crystal & space group & system & experiment & method & remark & result \\
\hline
InS & - & sheet & - & optB88-vdW & - & lowest optical phonon frequency at Γ (imaginary shown as negative) 44.38 cm^-1 \\
Al$_{2}$GaInSb$_{4}$ & P3m1, No. 156 & ordered, space group P3m1, 40% unlike pairs & - & PBEsol+D3(BJ) & doubtful: it includes the strain energy of another functional's geometry & energy relative to the P3m1 ordering with 20% unlike pairs -1.639 meV/atom \\
alpha-SnO & P4/nmm & started as P4/nmm & - & PBEsol & - & DOS within ~0.4 eV of E$_{F}$ 0.046 states/eV per atom \\
orthorhombic Al$_{2}$B$_{4}$N$_{5}$As & Amm2 & - & - & PBE+D3(BJ) & - & average volume per atom 13 Å3/atom \\
cubic manganese tin nitride (Mn$_{4}$SnN$_{4}$) & P-43m & - & - & PBEsol & doubtful & crystal density 5.846 g/cc; avg. NN distance r$_{NN}$ 1.943 Å; lattice constant a 4.821 Å; average nearest-neighbor distance at the 4-coordinate Mn site 1.964 Å \\
Mg2ZnO3 & P-3m1 & -0.5% uniaxial strain along [0001] & - & r2SCAN & - & static dielectric constant 13 \\
triclinic Hf$_{2}$ZrGe$_{3}$N$_{8}$ & P1 & on the lattice of Hf2ZrSi3N8 & - & PBEsol & - & theoretical direct gap E$_{g}$,dir 2.406 eV \\
monoclinic MoS$_{2}$ (molybdenum(IV) sulfide) & P2$_{1}$/m & - & MoS2 (R3m): volume = 17.68 Å³/atom (diffraction) & rev-vdW-DF2 & - & average volume per atom 18 Å3/atom \\
RuCoPdSi6 & I4mm & - & - & PET-OMat-S (machine-learned potential) & - & ΔE$_{f}$ -0.3 eV per atom \\
monoclinic tin zinc oxide (SnZnO$_{2}$) & Pm & at 1.5 GPa & - & rev-vdW-DF2 & - & longest O–neighbour distance in the first coordination sphere 2.135 Å; volume change -8.455 % \\
Ga3B2NP4 & R3m & +4.5% shear strain between [0001] and [11-20] & - & r2SCAN & doubtful: the gap is so narrow that the bands may be crossed or inverted & theoretical E$_{gap}$ 0.0 eV \\
monoclinic HfZrTi$_{2}$Ir$_{4}$Si$_{4}$ & Pm & - & - & PET-MAD-S 1.6 (machine-learned potential) & - & average volume per atom 15 Å3/atom \\
W$_{2}$S$_{3}$Se & - & ultrathin sheet & - & r2SCAN & - & theoretical E$_{gap}$ 2.0 eV \\
Ta2CrC3 & C2/m & - & - & SevenNet-l3i5 (machine-learned potential) & - & VRH shear modulus G 143.9 GPa; polycrystalline Young's modulus (Hill) 370.6 GPa \\
rhombohedral Ni-Cu-In compound Ni$_{3}$Cu$_{3}$In$_{2}$ & R-3m & - & - & PBE & - & average volume per atom 14 Å3/atom \\
Ce3Hg & I4/mmm & - & - & PBEsol & - & crystal density 10.41 g/cc; avg. NN distance r$_{NN}$ 3.246 Å; lattice constant a 4.590 Å; lattice parameter c 9.405 Å; average nearest-neighbor distance at the 12-coordinate Ce site 3.272 Å \\
rhombohedral Pr-Cr-Co compound Pr$_{2}$Cr$_{3}$Co$_{14}$ & R-3m & - & - & PBE & - & ΔE$_{f}$ 0.0 eV per atom \\
trigonal copper iron selenide (CuFe$_{5}$Se$_{6}$) & P-3m1 & -3% uniaxial strain along [11-20], other dimensions held & - & PBEsol & - & avg. NN distance r$_{NN}$ 2.405 Å; min. Cu–1NN distance 2.537 Å; longest Cu–neighbour distance in the first coordination sphere 2.643 Å \\
monoclinic Ni$_{8}$GeSi$_{7}$ & Pm & - & - & LDA & - & DOS within ~0.4 eV of E$_{F}$ 0.290 states/eV per atom \\
orthorhombic SnGeSi$_{2}$O$_{8}$ & Cmmm & - & - & RPBE+D3 & doubtful: it includes the strain energy of another functional's geometry & ΔE$_{f}$ -2.0 eV per atom \\
3R β-diindium triselenide & - & +1.5% biaxial strain in the (0001) plane & unstrained In2Se3 (β, R-3m): band gap = 1.31 eV & optB88-vdW & - & theoretical E$_{gap}$ 0.0 eV \\
Hf2GeSiO8 & Cmmm & - & - & MACE-MPA-0 (machine-learned potential) & - & lowest optical phonon frequency at Γ (imaginary shown as negative) 54.71 cm^-1 \\
cubic Na-Au-Sn compound Na$_{2}$AuSn & F-43m & - & - & PET-MAD-S 1.6 (machine-learned potential) & - & VRH shear modulus G 19.03 GPa; polycrystalline Young's modulus (Hill) 49.98 GPa; elastic stiffness coefficient c$_{11}$ 60.50 GPa; elastic stiffness coefficient c$_{12}$ 36.67 GPa; elastic stiffness coefficient c$_{44}$ 26.04 GPa; ν$_{VRH}$ 0.313 \\
monoclinic lutetium gallium oxide (LuGaO$_{3}$) & Cm & - & - & SevenNet-0 (machine-learned potential) & - & lowest optical phonon frequency at Γ (imaginary shown as negative) 77.75 cm^-1 \\